{"formula": "thortveitite-type scandium digermanate", "xc": "r2SCAN meta-GGA", "volume [Å³/atom]": 12.5}
{"formula": "nickel bismuth sulfide (Ni3Bi5S2)", "sg": "P-3m1", "xc": "r2SCAN meta-GGA", "volume [Å³/atom]": 22.3}
{"formula": "Cs2PdAuI5", "sg": "Pmm2", "xc": "r2SCAN+rVV10", "volume [Å³/atom]": 40.2}
{"formula": "Zr-Ti-Tc compound Zr4TiTc4", "sg": "I4/mmm", "xc": "r2SCAN meta-GGA", "volume [Å³/atom]": 17.7}
{"formula": "cesium niobium molybdenum oxide (CsNbMoO6)", "sg": "Cc", "xc": "r2SCAN meta-GGA", "volume [Å³/atom]": 15.9}
{"formula": "lithium thallium calcium oxide (LiTlCaO3)", "sg": "C2/m", "xc": "r2SCAN meta-GGA", "volume [Å³/atom]": 12.7}
{"formula": "Hf-Zn compound Hf7Zn", "sg": "Fmm2", "xc": "r2SCAN meta-GGA", "volume [Å³/atom]": 21.3}
{"formula": "gamma-copper monoiodide", "sg": "F-43m", "xc": "r2SCAN+rVV10", "volume [Å³/atom]": 26.7, "expt.": "volume = 27.74 Å³/atom (diffraction)"}
{"formula": "H2S (dihydrogen sulfide)", "sg": "Fmm2", "xc": "HSE06 hybrid DFT", "volume [Å³/atom]": 21.3, "expt.": "H2S (P42): volume = 15.50 Å³/atom (diffraction)"}
{"formula": "Hg8Sb3O4F15", "sg": "P-1", "xc": "r2SCAN meta-GGA", "volume [Å³/atom]": 18.2}
{"formula": "RbKGe2Cl6", "sg": "P2_1/c", "xc": "r2SCAN+rVV10", "volume [Å³/atom]": 28.5}
{"formula": "Li-Mg-Au compound LiMg2Au", "sg": "Fm-3m", "xc": "DFT (PBEsol)", "volume [Å³/atom]": 17.3}
{"formula": "Ca-Pd-Zn compound Ca2Pd2Zn", "sg": "Immm", "xc": "r2SCAN meta-GGA", "volume [Å³/atom]": 21.2}
{"formula": "ZrOSCl6", "sg": "P-1", "xc": "r2SCAN+rVV10", "volume [Å³/atom]": 25.4}
{"formula": "Nb2V3Ga", "sg": "Amm2", "xc": "r2SCAN meta-GGA", "volume [Å³/atom]": 15.2}
{"formula": "KInWO4", "sg": "C2/m", "xc": "r2SCAN+rVV10", "volume [Å³/atom]": 19.1}
{"formula": "Zr2VO5(PO4)", "sg": "Aem2", "xc": "r2SCAN meta-GGA", "volume [Å³/atom]": 14.0}
{"formula": "K2TaO3(OH)", "sg": "Cm", "xc": "r2SCAN meta-GGA", "volume [Å³/atom]": 13.3}
{"formula": "NaSnTeI", "sg": "P4/nmm", "xc": "r2SCAN+rVV10", "volume [Å³/atom]": 32.5}
{"formula": "vanadium molybdenum hydride (V3MoH4)", "sg": "C2/m", "xc": "r2SCAN meta-GGA", "volume [Å³/atom]": 8.2}
{"formula": "Li-Ba-Au compound Li6Ba2Au", "sg": "P-3m1", "xc": "r2SCAN+rVV10", "volume [Å³/atom]": 28.8}
{"formula": "Si35BC35N", "sg": "P31m", "xc": "r2SCAN meta-GGA", "volume [Å³/atom]": 10.2}
{"formula": "layered perovskite Rb2MgF4", "xc": "r2SCAN meta-GGA", "volume [Å³/atom]": 16.3}
{"formula": "lithium mercury nitride (Li3HgN)", "sg": "Pm-3m", "xc": "r2SCAN+rVV10", "volume [Å³/atom]": 13.0}
{"formula": "Li3IrAl2", "sg": "P-3m1", "xc": "r2SCAN meta-GGA", "volume [Å³/atom]": 14.4}
{"formula": "Li8GeO6", "sg": "R-3", "xc": "HSE06 hybrid DFT", "volume [Å³/atom]": 7.9, "expt.": "Li8GeO6 (P63cm): volume = 9.37 Å³/atom (diffraction)"}
{"formula": "NaNbTe2", "sg": "P63/mmc", "xc": "r2SCAN+rVV10", "volume [Å³/atom]": 25.1}
{"formula": "TlAg2AlSe4", "sg": "I-4", "xc": "r2SCAN+rVV10", "volume [Å³/atom]": 26.4}
{"formula": "CaPo6Te2", "sg": "P4/nmm", "xc": "r2SCAN meta-GGA", "volume [Å³/atom]": 36.1}
{"formula": "Si2SBr2", "sg": "Cmcm", "xc": "r2SCAN+rVV10", "volume [Å³/atom]": 28.1}
{"formula": "Sr-Ca-Pt compound SrCaPt", "sg": "Pnma", "xc": "HSE06 hybrid DFT", "volume [Å³/atom]": 28.9}
{"formula": "cesium scandium tin oxide (CsScSn2O6)", "sg": "C2/m", "xc": "r2SCAN+rVV10", "volume [Å³/atom]": 15.4}